Calculated properties

Q: What does r2SCAN+D3(BJ) give for TiF$_2$Cl$_2$ in Cmmm?
A: The lattice parameter a is 3.885 Å, the unit cell dimension b is 14.89 Å, the c is 3.882 Å, the calculated density is 2.318 g/cm^3, the ⟨d$_{NN}$⟩ is 2.055 Å and the shortest bond length from Ti to its first coordination sphere is 1.941 Å.

Q: What does r²SCAN give for TaReS$_2$Te$_2$ in Imm2?
A: The lattice parameter a is 7.096 Å, the unit cell dimension b is 7.595 Å, the c is 10.29 Å, the calculated density is 8.223 g/cm^3, the ⟨d$_{NN}$⟩ is 2.509 Å and the shortest bond length from Ta to its first coordination sphere is 2.357 Å.

Task: estimate the PBE result for Mn3O4 in I41/amd (-0.75% uniaxial strain along [001]) (remark: not the ground state).
Answer: lattice parameter a 5.838 Å, c 9.542 Å, calculated density 4.673 g/cm^3, ⟨d$_{NN}$⟩ 1.966 Å, shortest bond length from O to its first coordination sphere 1.954 Å and maximum first-shell bond length around oxygen 2.035 Å
In experiments on unstrained Mn3O4 (hausmannite, I41/amd), a = 5.762, c = 9.47 Å. In experiments on unstrained Mn3O4 (tetragonal, I41/amd), the density is 4856 kg/m³, or 4.856 g/cm³ (293 K).

Task: estimate the PBE result for TmCrB4 in Pbam, #55.
Answer: lattice parameter a 5.896 Å, unit cell dimension b 11.39 Å and c 3.406 Å

Q: What does PBE give for murashkoite (iron(III) phosphide) (biaxial ε$_∥$ = -3%, (010) plane)?
A: The lattice parameter a is 5.004 Å, the unit cell dimension b is 3.146 Å, the c is 5.598 Å, the calculated density is 6.543 g/cm^3, the ⟨d$_{NN}$⟩ is 2.192 Å and the shortest bond length from P to its first coordination sphere is 2.192 Å.
In the lab, FeP (Pnma) shows a = 5.099, b = 3.251, c = 5.695 Å (diffraction, on the paper's own axes). In the lab, unstrained FeP (orthorhombic, Pnma) shows a density of 6.07 g/cm³.

Q: What does r²SCAN give for HfWO$_5$ in Pm (at 5 gigapascals)?
A: The lattice parameter a is 6.356 Å, the unit cell dimension b is 3.746 Å, the c is 7.312 Å, the calculated density is 8.441 g/cm^3, the ⟨d$_{NN}$⟩ is 1.886 Å and the average distance from the Hf site to its 6 nearest neighbors is 2.056 Å.

Task: estimate the PBE result for BaCaLuAsO$_6$ in P4$_2$/mmc (biaxial ε$_∥$ = +1%, (001) plane).
Answer: lattice parameter a 5.767 Å, c 8.002 Å, calculated density 6.529 g/cm^3, ⟨d$_{NN}$⟩ 2.099 Å, shortest bond length from As to its first coordination sphere 1.854 Å and maximum first-shell bond length around arsenic 1.892 Å

Q: What does rVV10 give for Hf$_3$VS$_8$ in P$\bar{3}$m1 (biaxial ε$_∥$ = -1%, (0001) plane)?
A: The lattice parameter a is 3.562 Å, the c is 23.25 Å, the calculated density is 5.477 g/cm^3, the ⟨d$_{NN}$⟩ is 2.522 Å, the shortest bond length from Hf to its first coordination sphere is 2.546 Å and the maximum first-shell bond length around hafnium is 2.547 Å.

Q: What does PBE+D3(BJ) give for TaMoS$_4$ in P$\bar{6}$m2 (biaxial ε$_∥$ = +1%, (0001) plane)?
A: The lattice parameter a is 3.258 Å, the c is 11.97 Å, the calculated density is 6.112 g/cm^3, the ⟨d$_{NN}$⟩ is 2.440 Å, the shortest bond length from Mo to its first coordination sphere is 2.423 Å and the maximum first-shell bond length around molybdenum is 2.423 Å.

Task: estimate the PBE result for BaTiO3 in Amm2 (-2% biaxial strain in the (001) plane).
Answer: lattice parameter a 3.893 Å, unit cell dimension b 5.658 Å, c 5.884 Å, calculated density 5.976 g/cm^3, ⟨d$_{NN}$⟩ 2.056 Å and shortest bond length from Ba to its first coordination sphere 2.767 Å
Experimentally, BaTiO3 (Amm2) has a = 3.99, b = 5.669, c = 5.682 Å (diffraction, on the paper's own axes). Experimentally, unstrained BaTiO3 (tetragonal, P4mm) has a density of 6.02 g/cm³ (calculated from crystal structure).

Task: estimate the PBEsol result for ordered AlSb$_{0.25}$P$_{0.25}$As$_{0.5}$ in Pm.
Answer: lattice parameter a 7.040 Å, unit cell dimension b 4.063 Å, c 7.048 Å, calculated density 3.586 g/cm^3, ⟨d$_{NN}$⟩ 2.448 Å and conventional unit-cell parameter β 109.4 deg

Task: estimate the PBE+D3(BJ) result for V$_2$Pt$_3$SSe$_9$ in P3m1.
Answer: lattice parameter a 3.648 Å, c 25.79 Å, calculated density 7.988 g/cm^3, ⟨d$_{NN}$⟩ 2.500 Å, shortest bond length from Pt to its first coordination sphere 2.497 Å and maximum first-shell bond length around platinum 2.505 Å